Relaxed structures from a DFT study of Mn on Si's site in SiC (F-43m); neutral

They can include metastable forms, forms that only their symmetry keeps from distorting, and reference structures, such as a clean host or a free molecule. Many lattices were held, and may come from another functional.

A supercell with the defect (32 C, 1 Mn and 31 Si atoms, net moment 3 μB), relaxed in r2SCAN:
64
Lattice="0 8.7081 0 -8.7081 0 0 0 0 8.7081" pbc="T T T"
Si -4.354 0 0
Mn 0 0.001 0
Si -2.182 2.182 0.007
Si -4.354 4.354 0
Si 0 4.354 0
Si -6.526 6.526 0.006
C -7.575 1.133 1.133
C -3.269 1.09 1.09
C -5.438 3.271 1.089
C -1.09 3.269 1.09
C -7.618 5.439 1.09
C -3.271 5.438 1.089
C -5.439 7.618 1.09
C -1.133 7.576 1.133
Si -2.182 0.007 2.182
Si -4.356 2.178 2.178
Si -0.007 2.182 2.182
Si -6.53 4.353 2.178
Si -2.178 4.356 2.178
Si -8.702 6.526 2.182
Si -4.353 6.53 2.178
Si -6.526 8.702 2.182
C -5.438 1.089 3.27
C -1.09 1.09 3.269
C -7.619 3.271 3.27
C -3.266 3.266 3.266
C -5.442 5.442 3.266
C -1.089 5.438 3.27
C -7.618 7.618 3.269
C -3.271 7.619 3.27
Si -4.354 0 4.354
Si 0 0 4.354
Si -6.53 2.178 4.353
Si -2.178 2.178 4.356
Si -4.354 4.354 4.354
Si 0 4.354 4.354
Si -6.53 6.53 4.356
Si -2.178 6.53 4.353
C -7.618 1.09 5.439
C -3.271 1.089 5.438
C -5.442 3.266 5.442
C -1.089 3.271 5.438
C -7.619 5.438 5.438
C -3.266 5.442 5.442
C -5.438 7.619 5.438
C -1.09 7.618 5.439
Si -6.526 0.007 6.526
Si -8.702 2.182 6.526
Si -4.353 2.178 6.53
Si -6.53 4.356 6.53
Si -2.178 4.353 6.53
Si -4.356 6.53 6.53
Si -0.007 6.526 6.526
Si -2.182 8.702 6.526
C -5.439 1.09 7.618
C -1.133 1.133 7.575
C -7.618 3.269 7.618
C -3.271 3.271 7.619
C -5.438 5.438 7.619
C -1.09 5.439 7.618
C -7.576 7.576 7.575
C -3.269 7.618 7.618
Si -6.526 2.182 8.702
Si -2.182 6.526 8.702

A supercell with the defect (108 C, 1 Mn and 107 Si atoms, net moment 3 μB), relaxed in r2SCAN:
216
Lattice="0 13.0622 0 -13.0622 0 0 0 0 13.0622" pbc="T T T"
Si -6.53 2.178 -0.001
Si -2.179 2.179 0.012
Si -4.355 4.355 0.002
Si -10.884 6.532 -0.001
Si -6.531 6.531 0.001
Si -2.177 6.532 0
Si -8.707 8.708 0.002
Si -4.36 8.702 0.002
Si -0.001 8.709 0.001
Si -10.884 10.883 0.012
Si -6.531 10.885 0
Si -2.187 10.875 0.013
Si -4.353 13.061 0.001
Mn -0.01 13.053 0.009
C -11.928 1.134 1.101
C -7.619 1.089 1.088
C -3.267 1.085 1.093
C -9.787 3.275 1.083
C -5.442 3.265 1.089
C -1.09 3.269 1.09
C -11.974 5.443 1.088
C -7.618 5.445 1.088
C -3.267 5.443 1.089
C -9.797 7.62 1.089
C -5.447 7.615 1.09
C -1.09 7.619 1.09
C -11.977 9.795 1.093
C -7.619 9.796 1.089
C -3.281 9.781 1.091
C -9.793 11.973 1.09
C -5.443 11.972 1.09
C -1.151 11.91 1.151
Si -6.531 0 2.177
Si -8.708 2.18 2.173
Si -4.355 2.175 2.179
Si -0.012 2.179 2.179
Si -10.883 4.355 2.173
Si -6.531 4.354 2.177
Si -2.179 4.357 2.179
Si -8.708 6.531 2.177
Si -4.356 6.53 2.178
Si 0 6.532 2.177
Si -10.887 8.707 2.179
Si -6.532 8.706 2.178
Si -2.181 8.705 2.181
Si -8.705 10.883 2.179
Si -4.357 10.881 2.181
Si -0.013 10.875 2.187
Si -2.186 13.049 2.187
Si -10.884 13.05 2.179
C -9.796 1.089 3.265
C -5.444 1.088 3.267
C -1.093 1.085 3.267
C -11.973 3.266 3.265
C -7.62 3.266 3.265
C -3.266 3.265 3.266
C -9.797 5.442 3.265
C -5.444 5.441 3.267
C -1.089 5.443 3.267
C -11.974 7.618 3.267
C -7.621 7.618 3.267
C -3.269 7.616 3.269
C -9.797 9.796 3.266
C -5.447 9.793 3.269
C -1.091 9.781 3.281
C -11.977 11.969 3.267
C -7.619 11.973 3.266
C -3.281 11.971 3.281
Si -10.886 2.176 4.353
Si -6.531 2.178 4.353
Si -2.179 2.176 4.355
Si -8.708 4.354 4.352
Si -4.355 4.354 4.355
Si -0.002 4.355 4.355
Si -10.885 6.531 4.353
Si -6.532 6.53 4.354
Si -2.178 6.53 4.356
Si -8.709 8.708 4.355
Si -4.356 8.706 4.356
Si -0.002 8.702 4.361
Si -10.887 10.884 4.355
Si -6.532 10.884 4.356
Si -2.181 10.881 4.357
Si -8.707 13.06 4.355
Si -4.36 13.06 4.36
Si -0.001 13.061 4.353
C -11.974 1.088 5.441
C -7.619 1.089 5.442
C -3.267 1.088 5.444
C -9.796 3.266 5.44
C -5.443 3.265 5.443
C -1.089 3.265 5.442
C -11.973 5.443 5.442
C -7.62 5.442 5.442
C -3.267 5.441 5.444
C -9.797 7.619 5.443
C -5.444 7.618 5.444
C -1.09 7.615 5.447
C -11.974 9.795 5.444
C -7.621 9.796 5.444
C -3.269 9.793 5.447
C -9.797 11.973 5.442
C -5.447 11.973 5.447
C -1.09 11.972 5.443
Si -10.884 0.001 6.53
Si -6.531 -0.001 6.531
Si -2.177 0 6.531
Si -8.707 2.179 6.528
Si -4.353 2.178 6.531
Si 0.001 2.178 6.53
Si -10.883 4.356 6.528
Si -6.53 4.355 6.53
Si -2.177 4.354 6.531
Si -8.708 6.532 6.53
Si -4.354 6.53 6.532
Si -0.001 6.531 6.531
Si -10.885 8.709 6.531
Si -6.532 8.708 6.532
Si -2.178 8.706 6.532
Si -8.708 10.886 6.531
Si -4.356 10.884 6.532
Si 0 10.885 6.531
C -9.794 1.09 7.616
C -5.442 1.089 7.619
C -1.088 1.089 7.619
C -11.972 3.269 7.616
C -7.618 3.266 7.618
C -3.265 3.266 7.62
C -9.796 5.444 7.618
C -5.442 5.442 7.62
C -1.088 5.445 7.618
C -11.973 7.62 7.619
C -7.62 7.62 7.62
C -3.267 7.618 7.621
C -9.797 9.797 7.62
C -5.444 9.796 7.621
C -1.089 9.796 7.619
C -11.974 11.974 7.619
C -7.618 11.974 7.618
C -3.266 11.973 7.619
Si -13.06 0.002 8.706
Si -8.702 0.003 8.702
Si -10.881 2.182 8.701
Si -6.528 2.179 8.707
Si -2.173 2.18 8.708
Si -13.059 4.36 8.702
Si -8.706 4.356 8.706
Si -4.352 4.354 8.708
Si -10.883 6.534 8.707
Si -6.53 6.532 8.708
Si -2.177 6.531 8.708
Si -8.708 8.71 8.708
Si -4.355 8.708 8.709
Si -0.002 8.708 8.707
Si -10.883 10.889 8.708
Si -6.531 10.886 8.708
Si -2.179 10.883 8.705
Si -4.355 13.06 8.707
C -11.968 1.095 9.787
C -7.616 1.09 9.794
C -3.265 1.089 9.796
C -9.794 3.269 9.794
C -5.44 3.266 9.796
C -1.083 3.275 9.787
C -11.972 5.447 9.794
C -7.618 5.444 9.796
C -3.265 5.442 9.797
C -9.796 7.622 9.796
C -5.443 7.619 9.797
C -1.089 7.62 9.797
C -11.973 9.797 9.796
C -7.62 9.797 9.797
C -3.266 9.796 9.797
C -9.787 11.979 9.787
C -5.442 11.973 9.797
C -1.09 11.973 9.793
Si -10.874 0.016 10.874
Si -6.53 0.001 10.884
Si -13.046 2.189 10.873
Si -8.701 2.182 10.881
Si -4.353 2.176 10.886
Si -10.881 4.361 10.881
Si -6.528 4.356 10.883
Si -2.173 4.355 10.883
Si -8.707 6.534 10.883
Si -4.353 6.531 10.885
Si 0.001 6.532 10.884
Si -10.886 8.709 10.886
Si -6.531 8.709 10.885
Si -2.179 8.707 10.887
Si -8.708 10.889 10.883
Si -4.355 10.884 10.887
Si -0.012 10.883 10.884
Si -2.179 13.051 10.884
C -1.101 1.134 11.928
C -11.929 11.96 11.929
C -9.787 1.094 11.968
C -5.441 1.088 11.974
C -11.968 3.275 11.968
C -7.616 3.268 11.972
C -3.265 3.266 11.973
C -9.794 5.447 11.972
C -5.442 5.443 11.973
C -1.088 5.443 11.974
C -11.974 7.621 11.974
C -7.619 7.62 11.973
C -3.267 7.618 11.974
C -9.796 9.797 11.973
C -5.444 9.795 11.974
C -1.093 9.795 11.977
C -7.619 11.974 11.974
C -3.267 11.969 11.977
Si -10.873 2.189 13.046
Si -8.707 0.002 13.06
Si -13.06 4.356 13.06
Si -8.702 4.36 13.059

A supercell with the defect (32 C, 1 Mn and 31 Si atoms, net moment 3 μB), relaxed in HSE06 with r2SCAN's correction to the forces for the k-mesh:
64
Lattice="0 8.6873 0 -8.6873 0 0 0 0 8.6873" pbc="T T T"
Si -4.342 0.001 -0.001
Mn 0 0 0
Si -2.178 2.18 0.007
Si -8.686 4.345 -0.001
Si -6.507 6.51 0.007
C -7.55 1.138 1.136
C -3.261 1.086 1.089
C -5.425 3.263 1.088
C -1.088 3.261 1.088
C -7.601 5.426 1.089
C -3.266 5.421 1.088
C -1.141 7.546 1.141
C -5.427 7.599 1.088
Si -2.178 0.003 2.178
Si -4.344 2.173 2.172
Si -0.007 2.18 2.178
Si -6.514 4.344 2.172
Si -2.173 4.346 2.173
Si -8.685 6.51 2.177
Si -4.341 6.515 2.173
Si -6.507 8.681 2.178
C -5.425 1.086 3.264
C -1.089 1.086 3.261
C -7.602 3.262 3.264
C -3.259 3.257 3.259
C -5.431 5.428 3.259
C -1.088 5.421 3.266
C -7.601 7.599 3.261
C -3.266 7.599 3.266
Si -8.686 0.001 4.342
Si -4.343 0.001 4.343
Si -6.513 2.174 4.341
Si -2.172 2.173 4.344
Si -8.686 4.345 4.343
Si -4.343 4.345 4.343
Si -6.514 6.515 4.344
Si -2.173 6.515 4.341
C -7.6 1.087 5.427
C -3.264 1.086 5.425
C -5.43 3.257 5.43
C -1.088 3.263 5.425
C -7.602 5.424 5.425
C -3.259 5.428 5.431
C -5.425 7.599 5.425
C -1.088 7.599 5.427
Si -6.505 0.008 6.505
Si -8.679 2.183 6.505
Si -4.341 2.174 6.513
Si -6.513 4.347 6.513
Si -2.172 4.344 6.514
Si -4.344 6.515 6.514
Si -0.007 6.51 6.507
Si -2.178 8.681 6.507
C -1.136 1.138 7.55
C -7.55 7.552 7.55
C -5.427 1.087 7.6
C -7.6 3.261 7.6
C -3.264 3.262 7.602
C -5.425 5.424 7.602
C -1.089 5.426 7.601
C -3.261 7.599 7.601
Si -6.505 2.182 8.679
Si -4.343 4.345 8.686
Si -2.178 6.51 8.685

A supercell with the defect (32 C, 1 Mn and 31 Si atoms, net moment 3 μB), relaxed in PBEsol with r2SCAN's correction to the forces for the k-mesh:
64
Lattice="0 8.7165 0 -8.7165 0 0 0 0 8.7165" pbc="T T T"
Si -4.358 0.001 -0.001
Si -2.183 2.183 0.007
Si 0.001 4.358 -0.001
Si -6.534 6.534 0.007
C -7.6 1.117 1.126
C -3.275 1.091 1.092
C -5.446 3.27 1.091
C -1.092 3.271 1.092
C -7.626 5.442 1.092
C -3.27 5.447 1.09
C -5.446 7.624 1.092
C -1.113 7.604 1.113
Si -2.181 0.016 2.181
Si -4.36 2.181 2.179
Si -0.007 2.183 2.183
Si -6.535 4.356 2.179
Si -2.178 4.362 2.178
Si -8.7 6.536 2.181
Si -4.355 6.538 2.178
Si -6.534 8.709 2.183
C -5.445 1.089 3.274
C -1.092 1.091 3.275
C -7.628 3.271 3.274
C -3.27 3.269 3.27
C -5.447 5.447 3.27
C -1.09 5.447 3.27
C -7.626 7.625 3.275
C -3.27 7.626 3.27
Si -4.357 0.001 4.357
Si 0.001 0.001 4.358
Si -6.536 2.18 4.356
Si -2.179 2.181 4.36
Si -8.715 4.36 4.357
Si -4.357 4.359 4.357
Si -6.535 6.537 4.36
Si -2.178 6.538 4.355
C -7.627 1.089 5.445
C -3.274 1.089 5.445
C -5.448 3.268 5.448
C -1.091 3.271 5.446
C -7.628 5.443 5.445
C -3.27 5.447 5.447
C -5.446 7.626 5.446
C -1.092 7.624 5.446
Si -6.537 0.009 6.537
Si -8.707 2.179 6.537
Si -4.356 2.18 6.536
Si -6.536 4.36 6.536
Si -2.179 4.356 6.535
Si -4.36 6.537 6.535
Si -0.007 6.534 6.534
Si -2.183 8.709 6.534
C -5.445 1.089 7.627
C -1.126 1.117 7.599
C -7.627 3.271 7.627
C -3.274 3.271 7.628
C -5.445 5.443 7.628
C -1.092 5.442 7.626
C -7.6 7.591 7.6
C -3.275 7.625 7.626
Mn -8.711 0.006 8.71
Si -6.537 2.179 8.707
Si -4.357 4.36 8.715
Si -2.181 6.536 8.7
